With PBEsol, we obtain for RuIr (space group Pmma) a volume of 13.7 Å^3/atom.
Calculations on YV2Ga2 (space group I4/mmm) with AM05 yield a volume of 17.0 Å^3/atom.
Calculations on CoRhSi4 (space group I422) with PBEsol yield a volume of 12.9 Å^3/atom.
Calculations on SrCd2Si2 (space group I4/mmm) with LDA yield a volume of 21.2 Å^3/atom.
With PET-OMAD-S+D3(BJ) (machine-learned potential), we obtain for Ga2Te3 (space group C2/m) a volume of 28.2 Å^3/atom.
With r2SCAN, we obtain for B6P2AsSb3 (space group P3m1) a volume of 15.2 Å^3/atom.
With BEEF-vdW, we obtain for MgHfZn2 (space group Fm-3m) a volume of 17.8 Å^3/atom.
Calculations on MgZn5Se4Te2 (space group P3m1) with PET-OMat-S (machine-learned potential) yield a volume of 26.2 Å^3/atom.
Calculations on InAlPAs (space group R3m) (+0.5% biaxial strain parallel to (0001)) with r2SCAN yield a volume of 24.4 Å^3/atom.
Calculations on Pb2CdSnTe4 (space group R3m) (+2% [0001] uniaxial strain) with HISS yield a volume of 33.0 Å^3/atom.
With TM, we obtain for SrMgPdSi2 (space group F222) a volume of 19.3 Å^3/atom.
Calculations on IrB (space group P-6m2) with PBEsol yield a volume of 10.6 Å^3/atom.
With PET-OMat-S (machine-learned potential), we obtain for Na2Mg2AsSb (space group P4mm) a volume of 25.7 Å^3/atom.
Calculations on In2Al2AsSb3 (space group P3m1) with PBEsol yield a volume of 30.3 Å^3/atom.
With HSE06, we obtain for spinel Mg2GeO4 a volume of 10.0 Å^3/atom. Experimentally, it has a volume of 10.01 Å³/atom (diffraction).
Calculations on L10 VPt (+1% biaxial strain parallel to (001)) with HSE12s+SOC yield a volume of 13.9 Å^3/atom. Measurements on unstrained VPt (P4/mmm) find a volume of 14.08 Å³/atom (diffraction).